With MACE-MPA-0 (machine-learned potential), we obtain for cubic palladium diselenide a V/N of 20.4 Å^3/atom. Measurements on PdSe2 (Pbca) find a volume of 21.20 Å³/atom (diffraction).
With GGA-PBE, we obtain for scheelite zirconium germanate a V/N of 10.8 Å^3/atom. As measured, ZrGeO4 (I41/a) has a volume of 10.41 Å³/atom (diffraction).
Calculations on a nanosheet of SnSeS with GGA-PBEsol yield an E$_{form}$ of -0.37 eV/atom.
Calculations on W$_{3}$Ag (P2/m) with GGA-PBEsol yield a D(E) averaged from about 0.4 eV below to about 0.4 eV above E$_{F}$ of 0.637 states/eV per atom.
With MACE-MPA-0 (machine-learned potential), we obtain for an Al-on-vanadium substitution in a sheet of vanadium diselenide (under +1.6% of biaxial strain in its plane, 1 in 12) (remark: not the ground state) a ΔE$_{sub}$ of 0.78 eV.
Calculations on the (1 0 0) surface of MgCd$_{4}$Se$_{2}$Te$_{3}$ (I$\bar{4}$m2) (9.0 Å film) with r²SCAN yield a calculated energy band gap of 1.87 eV.
Calculations on Sc2InAl3N6 (P31m) with LAK (remark: doubtful: it includes the strain energy of another functional's geometry) yield an energy of mixing ΔE$_{mix}$ (reference states: InAlN$_{2}$ and ScAlN$_{2}$, both in space group P3m1) of -2.038 meV atom⁻¹.
Calculations on a neutral Al vacancy (site 3 of 3) in GaAl3P3As (Pmm2) (32-atom cell) with PBEsol+D3(BJ) (remark: doubtful: the cell, or its vacuum, may be too small for this result) yield a calculated max. energy gap near E$_{F}$ of 1.126 eV and a calculated HOMO-LUMO energy gap ΔE$_{HL}$ of 0.000 eV.
Calculations on In$_{2}$TeSe (Pmn2$_{1}$) with HSE06@PBE yield a calculated max. energy gap near E$_{F}$ of 0.897 eV and a calculated HOMO-LUMO energy gap ΔE$_{HL}$ of 0.897 eV.
With GGA-PBEsol, we obtain for a neutral Ba vacancy in BaMg4Si3 (P4/mmm) (32-atom cell, from the pure elements) a defect formation energy of 3.19 eV.
Calculations on Se$_{5}$S$_{4}$ (P1) with PET-OMAD-S+D3(BJ) (machine-learned potential) yield a Debye temperature from elastic wave velocities of 224.4 K.
With GGA-PBEsol, we obtain for a neutral Re vacancy defect in VReB$_{4}$ (P$\bar{6}$m2) (24-atom cell) an average outward displacement of the defect's nearest neighbors of 0.020 angstrom and a maximum host-atom displacement of 0.033 angstrom.
Calculations on the (1 1 0) surface of fcc titanium (10.0 Å film) with rev-vdW-DF2 yield a D(E) averaged from about 0.2 eV below to about 0.2 eV above E$_{F}$ of 1.637 states/eV per atom.
Calculations on neutral B in an interstitial position in Ni$_{8}$CO (P4/mmm) (40-atom cell) with GGA-PBEsol yield a maximum host-atom displacement of 0.142 angstrom.
Calculations on a nanosheet of BiSb$_{3}$Te$_{6}$ (Cm) (1 layer) with PBE+D3(BJ) yield an electron affinity of 3.95 eV.
Calculations on a nanosheet of MgZnBrCl$_{3}$ with GGA-PBEsol yield a mean distance to the closest neighbouring atom of 2.491 angstrom, a thickness excluding van der Waals radii of 3.088 angstrom, a cell length a of 7.218 angstrom, a unit-cell edge length b of 12.56 angstrom, a mean separation ⟨d⟩ between bromine and its 3 closest neighbors of 2.598 angstrom and a mean separation ⟨d⟩ between chlorine and its 3 closest neighbors of 2.485 angstrom.